We ran DFT (r2SCAN) on Sc3Ti2N5 [C2/m, No. 12] and found that its formation energy is -2.08 eV/atom.
We ran DFT (r2SCAN) on Y4OsBr4 [C2/c, No. 15] and found that its density is 5.52 g/cm³, its energy above competing phases is -55 meV/atom and its cohesive energy is 4.80 eV/atom.
When ZrGeO4 (I41/a) is measured, the highest zone-centre phonon is 802 cm⁻¹ (powder, Raman spectroscopy). When ZrGeO4 [I41/amd] is calculated with DFT (r2SCAN), the highest zone-centre line's slope with pressure is 5.90 cm⁻¹ per GPa, the highest zone-centre line's Grüneisen parameter is 1.36, the highest Raman-active line's slope with pressure is 5.90 cm⁻¹ per GPa, the least Grüneisen parameter of a zone-centre line above 50 cm⁻¹ is -9.22, the bulk modulus under hydrostatic pressure is 210 GPa and the highest vibration at Γ, without the longitudinal shift is 909 cm⁻¹.
Measurements on PtS (P42/mmc) find a band gap of 0.64 eV (tetragonal, B17, polycrystal, thermal gap, p-type). When PtS [P42/mmc] is calculated with hybrid DFT (HSE06), the theoretical band gap is 1.65 eV.